First-principles data

[r²SCAN] BiAuO₂ (C2/m, #12): relative permittivity εr (electronic contribution, averaged over directions) = 6.184, directionally averaged long-wavelength refractive index = 2.487
[PBEsol] YCaC₄ (Cmmm, #65): formation energy per atom = -0.09 eV per atom
[r²SCAN] MnSn₃O (Pm-3m, #221): net magnetic moment μ = 0.87 μ_B/atom
[r²SCAN] MoNa₂O₂Se₂ (C2/c, #15): Debye temperature ΘD from the average sound velocity = 170.0 K
[r²SCAN] BaAs (P-6m2, #187) (remark: doubtful): harmonic mean of the directional hole effective masses = 0.969 m0
[r2SCAN+rVV10] MnB₂ (P6₃/mmc, #194), in the WB₂ lattice: DOS near EF (about ±0.4 eV) = 0.328 states/eV per atom, spin polarization P close to the Fermi level = -23.22 %, maximum local spin moment = 2.969 μB; vs experimental value: unstrained MnB2 (P6/mmm): ordered moment = 2.6 μB (for Mn, by neutron diffraction)
[PBEsol] RuNb₂ (I4/mcm, #140), in the Nb₂Fe lattice (remark: without LO-TO splitting): maximum zone-center phonon frequency (no LO-TO splitting) = 341 cm-1
[EAM (force field)] Al₈Au₃Ni (Pm-3m, #221): elastic stiffness constant C11 = 66.38 GPa, elastic stiffness constant C12 = 76.80 GPa, elastic stiffness constant C44 = -31.18 GPa
[PET-OMAD-S (machine-learned potential)] RuB (P63/mmc): Debye temperature ΘD from the average sound velocity = 682.8 K
[optB88-vdW] WCo8 (I4/mmm) (remark: doubtful: it includes the strain energy of another functional's geometry): formation energy per atom = 0.04 eV per atom
[r²SCAN] Al₂Hg₂MgBa (P-3m1, #164): DOS near EF (about ±0.2 eV) = 0.414 states/eV per atom
[PBEsol] AgBaSi₃ (I4mm, #107): DOS near EF (about ±0.2 eV) = 0.225 states/eV per atom, GH = 44.74 GPa, Hill-averaged Young's modulus = 112.6 GPa, elastic stiffness constant C11 = 124.1 GPa, elastic stiffness constant C12 = 62.30 GPa, elastic stiffness constant C13 = 52.36 GPa
[MS1] Ru2CuNi (Pmm2): DOS near EF (about ±0.2 eV) = 0.874 states/eV per atom, average Fermi velocity = 3.526 10⁵ m/s
[HSE06] Sr2SeF2 (I4/mmm), on the lattice of Ba2SeF2: theoretical electronic band gap = 2.87 eV
[PET-MAD-S 1.6 (machine-learned potential)] Zn₂NbTi (P4/mmm, #123): formation energy per atom = -0.21 eV per atom
[r²SCAN] PdRb₂H₆ (Fm-3m, #225), -0.8% [110] uniaxial strain: theoretical Eg (direct) = 3.823 eV
[PBEsol] ordered In₀.₂₅Al₀.₇₅As₀.₅Sb₀.₅ (R3m, #160): theoretical Eg (direct) = 0.355 eV
[rev-vdW-DF2] MgTe (P4/nmm, #129): theoretical Eg (direct) = 1.724 eV; vs experimental value: MgTe (F-43m): band gap = 3.67 eV (2 K)
[PBEsol] Al₃PAs₂ (I-4m2, #119), (110) biaxial strain, ε = -0.8%: minimum optical phonon frequency ω_min at the Γ point (imaginary modes negative) = 86.99 cm-1, Tr(κL)/3 at room temperature = 42.73 W/(m·K), in-plane (⊥ c) lattice thermal conductivity at room temperature = 47.16 W/(m·K), lattice thermal conductivity (κxx + κyy + κzz)/3 at room temperature with one isotope per element = 42.73 W/(m·K)
[LDA] Ga₃BP₄ (R3m, #160) (remark: doubtful: it includes the strain energy of another functional's geometry): formation energy per atom = -0.23 eV per atom
[rVV10] Ti₃Se₂S₄ (C2/m, #12): minimum optical phonon frequency ω_min at the Γ point (imaginary modes negative) = 92.00 cm-1
[Hartree-Fock+SOC] AlLiI₄ (I-4, #82), (100) biaxial strain, ε = -1%: atomic volume = 51.4 Å³ per atom
[r²SCAN] ordered InAl₀.₅Ga₀.₅Te₃ (P1, #1): transverse acoustic velocity vT in polycrystalline form = 1.666 km/s, Debye temperature ΘD from the average sound velocity = 168.7 K
[PBEsol] AlScMgO₄ (Imma, #74): Tr(κL)/3 at room temperature = 21.07 W/(m·K), lattice thermal conductivity (κxx + κyy + κzz)/3 at room temperature with one isotope per element = 21.21 W/(m·K); vs experimental value: AlScMgO4 (R-3m): thermal conductivity = 4.2 W/(m K) (295 K, laser flash)